DFT results

1. Ti2VCN2 (P3m1): r2SCAN+rVV10 volume 9.3 Å³ per atom
2. Zr₂RuC (P6₃/mmc, hexagonal): r2SCAN volume 15.6 Å³ per atom
3. B4 magnesium selenide, at a pressure of 1.5 GPa: PET-OMat-S (machine-learned potential) volume 26.1 Å³ per atom
4. Cu3Au-type PtCu₃, uniaxial strain ∥ [001]: -1.2%: PBEsol volume 12.3 Å³ per atom
5. ScInGaN₃ (P3m1, trigonal), +0.75% isotropic strain within the (0001) plane: BLYP volume 12.2 Å³ per atom
6. RbYTe₂ (R-3m, rhombohedral): LDA volume 34.7 Å³ per atom
7. anatase (titania), at a pressure of 1.5 GPa: Buckingham (force field) volume 11.2 Å³ per atom; vs experiment: TiO2 (I41/amd) at ambient pressure: volume = 11.36 Å³/atom (diffraction)
8. moissanite-6H (carborundum), uniaxial strain ∥ [0001]: +3%: Tersoff (force field) volume 10.3 Å³ per atom; vs experiment: unstrained SiC (6-layer polytype, P63mc): volume = 10.36 Å³/atom (diffraction)
9. nickeline (nickel monoarsenide) (P6₃/mmc, hexagonal), +2% isotropic strain within the (0001) plane: PBEsol volume 14.2 Å³ per atom; vs experiment: unstrained NiAs (P63/mmc): volume = 14.07 Å³/atom (diffraction)
10. half-Heusler MgNiBi: PBEsol volume 19.6 Å³ per atom
11. ordered Sn₀.₅Ge₀.₅ (F-43m, cubic), -1.6% isotropic strain within the (001) plane: GFN1-xTB (tight binding) volume 27.9 Å³ per atom
12. delta-Al3Ni2 (P-3m1): PBEsol volume 13.5 Å³ per atom
13. zinc-blende ZnS, -1% isotropic strain within the (001) plane: MACE-MPA-0 (machine-learned potential) volume 20.1 Å³ per atom; vs experiment: unstrained ZnS (F-43m): volume = 19.09 Å³/atom (diffraction)
14. cadmium(II) selenide (Fm-3m, cubic): PBEsol volume 22.4 Å³ per atom; vs experiment: CdSe (P63mc): volume = 28.05 Å³/atom (diffraction)
15. TiCuIrAl (F-43m, cubic): PET-OMAD-S (machine-learned potential) volume 13.7 Å³ per atom
16. LiPdIn2 (Fm-3m): optB88-vdW volume 18.6 Å³ per atom
17. 4H-elemental silver (P6₃/mmc, hexagonal), at a pressure of 2.5 GPa: LDA volume 16.0 Å³ per atom; vs experiment: Ag (P63/mmc) at ambient pressure: volume = 18.04 Å³/atom (diffraction)
18. aluminium nitride: optB88-vdW volume 10.7 Å³ per atom; vs experiment: volume = 10.43 Å³/atom (diffraction)
19. cadmium(II) chloride (R-3m, rhombohedral): PBE+D4 volume 25.4 Å³ per atom; vs experiment: volume = 24.94 Å³/atom (diffraction)
20. TiSe2 (I41/amd): PBEsol volume 21.3 Å³ per atom; vs experiment: TiSe2 (P-3m1): volume = 21.80 Å³/atom (diffraction)
21. cubic boron monoarsenide (F-43m, cubic): LDA volume 13.4 Å³ per atom; vs experiment: volume = 13.63 Å³/atom (diffraction)
22. calcium carbodiimide (R-3m, rhombohedral), at a pressure of 20 GPa: r2SCAN volume 12.0 Å³ per atom; vs experiment: CaCN2 (R-3m) at ambient pressure: volume = 14.54 Å³/atom (diffraction)
23. β1-trinickel silicide, at a pressure of 3 GPa: PBEsol volume 10.2 Å³ per atom
24. TiSi (Fm-3m): PBEsol volume 16.0 Å³ per atom
25. osmium monosilicide (Pm-3m, cubic): PBEsol volume 12.6 Å³ per atom; vs experiment: OsSi (P213): volume = 13.22 Å³/atom (diffraction)
26. Ir₂CS (P6₃/mmc, hexagonal): PBEsol volume 12.6 Å³ per atom
27. InGaAlP₃ (Imm2, orthorhombic): PET-OMAD-S (machine-learned potential) volume 21.9 Å³ per atom
28. elpasolite Cs₂NaInF₆: PBEsol volume 17.5 Å³ per atom; vs experiment: volume = 17.65 Å³/atom (diffraction)
29. elemental bismuth-I, at a pressure of 4 GPa: PET-OMAD-S (machine-learned potential) volume 31.3 Å³ per atom; vs experiment: Bi (R-3m) at ambient pressure: volume = 35.07 Å³/atom (78 K, diffraction)
30. InGaNAs (P3m1): r2SCAN volume 19.1 Å³ per atom
31. fluorite-type lutetium dihydride: PET-OMAD-S (machine-learned potential) volume 10.2 Å³ per atom; vs experiment: volume = 10.62 Å³/atom (diffraction)
32. LuAu2 (I4/mmm): LDA volume 18.8 Å³ per atom